Computed values

B3LYP gives LaNiC2 (Amm2) a volume of 14 Å3/atom.
optB88-vdW gives AuSe (gold monoselenide) (C2/m, No. 12) a volume of 24 Å3/atom. When it is measured, the volume is 23.02 Å³/atom (diffraction).
vdW-DF2 gives Heusler Co2TiSi a volume of 13 Å3/atom.
B3LYP gives chalcopyrite LiInTe2 (I-42d) a volume of 35 Å3/atom.
BEEF-vdW gives ScPd (Pm-3m, No. 221) a volume of 18 Å3/atom. In experiments on it, the volume is 17.69 Å³/atom (diffraction).
rVV10 gives cubic GaMo4S8 a volume of 19 Å3/atom. As measured, GaMo4S8 (F-43m) has a volume of 17.77 Å³/atom (diffraction).
RPBE predicts that KGaSnSe4 (I222, No. 23) has a volume of 38 Å3/atom.
BEEF-vdW gives Lu5Sn3 (P63/mcm, No. 193) a volume of 27 Å3/atom.
OFR2 gives half-Heusler TiPtSn a volume of 19 Å3/atom. Experimentally, it has a volume of 19.48 Å³/atom (diffraction).
r2SCAN meta-GGA predicts that NaSmP2S6 (P21/c, No. 14) has a volume of 22 Å3/atom. In the lab, NaSmP2S6 (P21/c) shows a volume of 21.80 Å³/atom (diffraction).
PET-OMat (a learned potential that was trained on PBE), at its own relaxed structure and not DFT's predicts that beta-potassium hexafluoroaluminate has a volume of 16 Å3/atom.
optB86b-vdW gives Li2O (lithium oxide) (Fm-3m, No. 225) a volume of 8 Å3/atom. As measured, it has a volume of 8.23 Å³/atom (diffraction).
HSE06 hybrid DFT predicts that double perovskite Ba2EuSbO6 has a volume of 15 Å3/atom. When it is measured, the volume is 15.29 Å³/atom (diffraction).
revPBE predicts that RbAg2SbS4 (P3221, No. 154) (remark: it relaxed far from the starting structure) has a volume of 32 Å3/atom. When it is measured, the volume is 26.49 Å³/atom (diffraction).
r2SCAN meta-GGA gives half-Heusler MnIrSn a volume of 19 Å3/atom. As measured, MnIrSn (F-43m) has a volume of 19.69 Å³/atom (diffraction).
BLYP gives BaPd(IO3)4 (P1) a volume of 20 Å3/atom. When BaPd(IO3)4 (P1) is measured, the volume is 16.60 Å³/atom (293 K, diffraction).
PBE0 gives AsSeI (P21/c) (remark: it relaxed far from the starting structure) a volume of 36 Å3/atom. When AsSeI (P21/c) is measured, the volume is 30.09 Å³/atom (diffraction).
HSE06 hybrid DFT predicts that ceria (CeO2) (Fm-3m, No. 225) has a volume of 13 Å3/atom. In experiments on it, the volume is 13.18 Å³/atom (298 K, diffraction).
DFT (PBE) gives pyrite-type RhSe2 (Pa-3) a volume of 19 Å3/atom. In experiments on it, the volume is 17.84 Å³/atom (diffraction).
MACE-MPA-0 (a learned potential that was trained on PBE), at its own relaxed structure and not DFT's gives Pd3Si (Pnma) a volume of 15 Å3/atom.
BLYP gives ottemannite tin sesquisulfide (remark: it relaxed far from the starting structure) a volume of 39 Å3/atom. Experiment gives Sn2S3 (Pnma) a volume of 23.34 Å³/atom (diffraction).
r2SCAN0 gives CeCo3B2 (P6/mmm, No. 191) a volume of 12 Å3/atom. In experiments on CeCo3B2 (P6/mmm), the volume is 11.23 Å³/atom (diffraction).
r2SCAN meta-GGA gives AuCu3-type YbIn3 a volume of 24 Å3/atom. Experiment gives YbIn3 (Pm-3m) a volume of 24.51 Å³/atom (diffraction).
HSE06 hybrid DFT gives rock salt potassium bromide a volume of 37 Å3/atom. Experiment gives it a volume of 35.69 Å³/atom (diffraction).